First-principles data

Compound & Space group & System & Theory & Remark & Result & experiment \\
\hline
Ga$_7$P$_2$As$_3$Sb$_2$ & Cm & - & vdW-DF2 & doubtful: it includes the strain energy of another functional's geometry & heat of formation -0.21 eV/atom & - \\
A15 V$_3$Ge & Pm$\bar{3}$n & +5.4% shear strain between [110] and [001] & rMS-RPBEl & - & average DOS within approximately ±0.2 eV of the Fermi level 1.324 states/eV per atom & - \\
Pt$_3$AgZn$_2$ & P4/mmm & - & r2SCAN & - & heat of formation -0.43 eV/atom & - \\
Ta$_3$WS$_6$ & R3 & +2.4% uniaxial strain along [11-20] & r2SCAN & - & average DOS within approximately ±0.2 eV of the Fermi level 0.485 states/eV per atom; strain energy per atom -2.268 meV atom⁻¹; uniaxial normal stress (compression negative) -0.706 GPa & - \\
InAl$_2$C & P6$_3$/mmc & - & OFR2 & - & average DOS within approximately ±0.2 eV of the Fermi level 0.130 states/eV per atom & - \\
wurtzite aluminium arsenide & P6$_3$mc & +1% uniaxial strain along [0001] & rSCAN & - & cell volume per atom 23.0 A^3/atom & unstrained AlAs (F-43m): volume 22.67 Å³/atom (diffraction) \\
Ir$_6$Cu$_3$AlIn$_2$ & C2/m & - & PBEsol & without LO-TO splitting & highest Γ-point phonon frequency 340 cm^-1 & - \\
Mn5Ni & P-62m & - & SevenNet-l3i5 (machine-learned potential) & - & bulk modulus B$_0$ 352 GPa & - \\
Ir$_7$Pd$_2$ & P$\bar{6}$2m & on the lattice of Ni7Pd2 & LDA & - & average DOS within approximately ±0.2 eV of the Fermi level 0.944 states/eV per atom & - \\
Fe$_2$Cu$_3$Ge & P6$_3$/mmc & - & SevenNet-0 (machine-learned potential) & - & heat of formation 0.15 eV/atom & - \\
SiSb3 & R-3m & - & WC & - & average DOS within approximately ±0.2 eV of the Fermi level 0.383 states/eV per atom & - \\
InBN$_2$ & R3m & - & HSE06@PBE & - & computed smallest direct gap 1.894 eV & - \\
WRe$_4$Al & F$\bar{4}$3m & - & vdW-DF-cx & - & cell volume per atom 15.7 A^3/atom & - \\
Mn$_2$C & I4/mcm & - & r2SCAN & - & total magnetic moment per atom 1.71 μB/atom & - \\
AgIn3 & Pmmn & - & r2SCAN & - & density ρ 7.934 g/cm^3; mean distance to the closest neighbouring atom 3.060 Å; a 3.304 Å; unit cell dimension b 4.116 Å; unit-cell edge length c 13.92 Å; mean In-site bond distance (CN = 12) 3.300 Å & - \\
Pt$_2$ZnGe$_2$ & P$\bar{3}$m1 & at 4 GPa & HSE06 & - & average DOS within approximately ±0.2 eV of the Fermi level 0.231 states/eV per atom & - \\